Simulation summary

vdW-DF-C09 gives Cu2ScGaO4 (P-3m1) a volume per atom of 11.8 Å^3/atom.
DFT-PBEsol predicts that ZnAgMg2 (No. 225) (at a pressure of 8 GPa) has a volume per atom of 15.8 Å^3/atom.
r2SCAN+D3(BJ) predicts that α-AgF2 (+1% (001) biaxial strain) has a volume per atom of 13.7 Å^3/atom. In experiments on unstrained AgF2 (Pbca), the volume is 13.59 Å³/atom (diffraction).
LAK predicts that rock-salt EuO (uniaxially strained by +1% along [111], zero transverse strain) has a calculated band gap Eg of 0.00 eV. When unstrained EuO (rocksalt, Fm-3m) is measured, the band gap is 1.1 eV.
PBE+D3(BJ) predicts that ReHfS2Se2 (No. 156) has a formation energy per atom of -0.76 eV atom⁻¹.
DFT (LDA) predicts that GaIn3Se4 (No. 156) (-0.5% uniaxial strain parallel to [0001]) (remark: doubtful: the gap is so narrow that the bands may be inverted) has an electron effective mass of 0.05 m₀.
PET-OMat-S (machine-learned potential) gives SnFe4Ti2C (No. 166) (remark: without LO-TO splitting) a top zone-centre optical mode of 513 cm^-1.
DFT (r2SCAN) predicts that Fe2In4O9 (No. 55) has a largest atomic spin magnetic moment of 4.080 Bohr magnetons.
vdW-DF-cx predicts that AgAuPd2 (No. 12) (at a pressure of 15 GPa) has an electronic DOS g(EF) of 0.499 states/eV per atom and an average Fermi velocity of 5.914 10⁵ m/s.
hybrid DFT (HSE06) predicts that an isolated sheet of GeInSbTe4 has a calculated lowest direct band-gap energy E_dir of 1.156 eV.
DFT-PBEsol predicts that MoW2O9 (No. 65) (-0.75% (001) biaxial strain) has a volume per atom of 14.8 Å^3/atom.
DFT-PBE gives Mo2Ta2HfC5 (No. 12) a density of states N(E) averaged over approximately EF ± 0.2 eV of 0.301 states/eV per atom.
PBE+D3(BJ) gives ZrSSe (P3m1) (+1.2% uniaxial strain along [11-20]) a mean lateral strain ε_lat of -0.222 %.
rev-vdW-DF2 gives CuGeSb2S5 (No. 156) a lattice parameter along the a axis of 3.795 Å, a lattice parameter c of 14.93 Å, a crystallographic density Dx of 4.815 g/cm3, a ⟨dNN⟩ of 2.614 Å, a minimum first-shell coordination distance d_min of S of 2.500 Å and a distance from sulfur to the furthest atom in its first coordination sphere of 2.877 Å.
DFT-PBEsol gives Pb3CaSe2S2 (No. 123) a C44 of 18.79 GPa.
revTPSS predicts that TiZrO4 (No. 59) has a calculated band gap Eg of 2.39 eV. Experiment gives TiZrO4 (alloy, Pbcn) a band gap of 3.65 eV (diffuse reflectance at room temperature).
PBE+U gives Co12EuC6 (No. 166) a formation energy per atom of 0.09 eV atom⁻¹.
DFT-PBE predicts that YPtGa3 (I-4m2) has a volume per atom of 18.6 Å^3/atom.
SevenNet-l3i5 (machine-learned potential) predicts that MoTa (No. 65) has a volume per atom of 17.0 Å^3/atom.
GFN1-xTB (tight binding) gives AlGa4As5 (No. 119) a shear modulus (VRH average) of 28.81 GPa, a Young's modulus E in the Hill approximation of 73.59 GPa, a Poisson's ratio (Hill) of 0.277, an empirically estimated Vickers hardness of 4.350 GPa, an aggregate compressional wave velocity VP of 4.415 km/s and a shear sound speed (polycrystalline) of 2.451 km/s.
hybrid DFT (HSE06) predicts that Bi2AlIn (No. 115) (+0.8% (001) biaxial strain) has a calculated band gap Eg of 0.00 eV.
DFT-PBEsol predicts that Cu3Sn5O8 (No. 99) ((001) in-plane biaxial strain of -2.25%, no out-of-plane cell relaxation) has a density of states N(E) averaged over approximately EF ± 0.4 eV of 0.265 states/eV per atom.
DFT-PBE gives AlBP2 (R3m) a volume per atom of 16.1 Å^3/atom.
GW (G0W0 from PBE) gives wurtzite GaAs a calculated band gap Eg of 0.97 eV. When GaAs (phase not stated) is measured, the band gap is 1.42 eV (298 K, direct, high purity).